Formula, Space group, Case, Method, Result, observed
wurtzite indium nitride, "P6_3mc, hexagonal", P = 1.5 GPa, DFT (PBEsol), shear modulus (Hill average) 53.39 GPa; Young's modulus (Hill average) 142.3 GPa; elastic constant C11 220.3 GPa; elastic constant C12 113.9 GPa; elastic constant C13 95.19 GPa; elastic constant C33 228.3 GPa, "InN (P63mc): C11 225 GPa (film, grazing-incidence inelastic x-ray scattering), C13 108 GPa (film, grazing-incidence inelastic x-ray scattering), C33 265 GPa (film, grazing-incidence inelastic x-ray scattering); InN (wurtzite, P63mc) at ambient pressure: C12 104 GPa (300 K)"
TiNbCu2, "Pmmm, orthorhombic", -, PET-OMat-S (machine-learned potential), shear modulus (Hill average) 40.07 GPa; Young's modulus (Hill average) 109.4 GPa; Poisson's ratio (Hill average) 0.365; longitudinal speed of sound in a polycrystal 4.997 km/s; transverse speed of sound in a polycrystal 2.302 km/s; elastic Debye temperature 315.2 K, -
rock-salt CaSe, Fm-3m, -, DFT (PBEsol), shear modulus (Hill average) 34.66 GPa; Young's modulus (Hill average) 85.09 GPa; elastic constant C11 118.3 GPa; elastic constant C12 18.92 GPa; elastic constant C44 27.15 GPa; highest zone-centre vibration of the computed cell 198.3 cm⁻¹, -
SiC (silicon carbide), "P3m1, trigonal", (0001) in-plane biaxial strain of +1.5%, DFT (PBEsol), shear modulus (Hill average) 162.9 GPa; Young's modulus (Hill average) 378.2 GPa; elastic constant C11 439.2 GPa; elastic constant C12 65.32 GPa; elastic constant C13 46.41 GPa, "unstrained SiC (phase not stated): shear modulus 190 GPa (ceramic, approximate value); unstrained SiC (α, hexagonal, P63mc): Young's modulus 480 GPa"